Q: What does GW (G0W0@LDA) give for Sn2S3Se (P3m1) (+1% biaxial strain in the (0001) plane, other dimensions held)?
A: The theoretical energy gap is 0.97 eV.

Task: estimate the HSE03+SOC result for PbSnSe$_2$ (R$\bar{3}$m, No. 166) (uniaxial strain ∥ [11$\bar{2}$0]: +1.2%) (remark: doubtful: so small a gap may close between the k-points).
Answer: theoretical energy gap 0.06 eV

Task: estimate the PBE+D3(BJ) result for monoclinic PtVSe4 (P2/m, no. 10) (at 1 GPa).
Answer: theoretical energy gap 0.00 eV

Q: What does PBE give for YSeH (P$\bar{6}$m2, No. 187) ((0001) biaxial strain, ε$_∥$ = +1.5%, ε$_⊥$ = 0)?
A: The theoretical energy gap is 1.38 eV.

Q: What does PBE give for ZrNb$_2$MoN$_4$ (Cm, No. 8)?
A: The theoretical energy gap is 0.00 eV.

Q: What does LDA give for HfZr$_2$VS$_8$ (P3m1, No. 156)?
A: The theoretical energy gap is 0.00 eV.

Task: estimate the PBEsol result for RbBe$_2$BO$_3$F$_2$ (R32, No. 155) (under biaxial strain of -3.6% in the (0001) plane).
Answer: theoretical energy gap 5.79 eV
Experimentally, unstrained RbBe2BO3F2 (R32) has an optical gap of 7.75 eV (UV absorption edge).

Task: estimate the rev-vdW-DF2 result for CdSnPCl (P3m1, No. 156).
Answer: theoretical energy gap 0.00 eV

Task: estimate the optB88-vdW result for a two-dimensional structure of indium monosulfide.
Answer: theoretical energy gap 1.64 eV

Q: What does rev-vdW-DF2 give for MoSO$_6$ (Pmn2$_1$, No. 31) (pressurized to 1.5 GPa)?
A: The theoretical energy gap is 0.00 eV.

Task: estimate the rVV10 result for SnGeS$_2$Te$_2$ (Pm, No. 6) (pressurized to 4.5 GPa).
Answer: theoretical energy gap 0.00 eV

Task: estimate the HSE06 result for GaAl$_3$N$_4$ (P$\bar{4}$3m, No. 215) (pressurized to 4 GPa).
Answer: theoretical energy gap 4.66 eV
In experiments on Al0.75Ga0.25N (alloy, wurtzite, P63mc), the band gap is 5.25 eV (film, 300 K, deep-UV photoluminescence).

Task: estimate the GLLB-SC result for Sr$_2$PbSnF$_8$ (P4mm, No. 99).
Answer: theoretical energy gap 5.63 eV

Task: estimate the PBE result for Mg$_2$Zn$_2$Si$_4$P$_3$N$_5$ (P1, No. 1) (uniaxial strain ∥ [100]: +2%).
Answer: theoretical energy gap 1.96 eV

Q: What does PBE give for B1 hafnium mononitride (pressurized to 8 GPa)?
A: The theoretical energy gap is 0.00 eV.
Measurements on HfN (Fm-3m) at ambient pressure find a band gap of 0 eV (a metal, no gap).

Q: What does PBEsol+D3(BJ) give for InAlSb$_2$ (P3m1, No. 156) (keeping the GaAlSb$_2$ lattice)?
A: The theoretical energy gap is 0.69 eV.

Q: What does rev-vdW-DF2 give for LaGaPb (P6$_3$/mmc, No. 194) (keeping the LaCuPb lattice)?
A: The theoretical energy gap is 0.00 eV.

Q: What does r2SCAN give for Au$_2$GePSb (Amm2, No. 38)?
A: The theoretical energy gap is 0.00 eV.

Task: estimate the PBEsol result for a sheet of HgCl2 (on the lattice of CdCl2).
Answer: theoretical energy gap 2.57 eV

Q: What does PBEsol give for monoclinic AlGaO3 (C2/m)?
A: The theoretical energy gap is 3.31 eV.
Experimentally, AlGaO3 (alloy, R-3c) has a band gap of 6.45 eV (film, XPS energy-loss onset).

Task: estimate the PBEsol result for SnSiO$_4$ (I$\bar{4}$, No. 82).
Answer: theoretical energy gap 3.15 eV

Task: estimate the PBEsol result for TaMnB$_2$ (Amm2, No. 38) (under biaxial strain of +0.75% in the (010) plane).
Answer: theoretical energy gap 0.00 eV

Task: estimate the PBE result for lead scandium niobate (P4/mmm, No. 123) (keeping the Ba$_2$ScNbO$_6$ lattice).
Answer: theoretical energy gap 1.55 eV
Experimentally, unstrained Pb2ScNbO6 (alloy, Pm-3m) has a band gap of 3.2 eV (optical absorption edge).

Q: What does r2SCAN give for Eu$_2$CrMnBi$_4$ (Imm2, No. 44)?
A: The theoretical energy gap is 0.00 eV.

Q: What does PBE give for TiMnFe$_4$ (P$\bar{6}$m2, No. 187) (remark: doubtful)?
A: The theoretical energy gap is 0.00 eV.

Q: What does PBE0@PBE give for TlPbI$_2$Br (P4/mmm, No. 123)?
A: The theoretical energy gap is 2.37 eV.

Q: What does r2SCAN give for Pb2SnNb3O9 (P-3m1) (-1.6% biaxial strain in the (0001) plane)?
A: The theoretical energy gap is 0.00 eV.

Task: estimate the PW91 result for V$_3$Cu$_3$Sn$_2$ (P$\bar{6}$m2, No. 187) (keeping the Mn$_3$Cu$_3$Sn$_2$ lattice).
Answer: theoretical energy gap 0.00 eV

Q: What does PBE0@PBE give for Na$_2$GeS$_3$ (Cmc2$_1$, No. 36)?
A: The theoretical energy gap is 4.28 eV.

Task: estimate the vdW-DF result for BaPbHf2O6 (P4/mmm) (-2.4% biaxial strain in the (001) plane, other dimensions held).
Answer: theoretical energy gap 3.68 eV

Q: What does PW91 give for NiTi martensite?
A: The theoretical energy gap is 0.00 eV.
Experiment gives it a band gap of 0 eV (martensite, metallic, no gap).

Task: estimate the r2SCAN result for Li$_4$GeCO$_6$ (C2, No. 5) (pressurized to 16 GPa).
Answer: theoretical energy gap 5.21 eV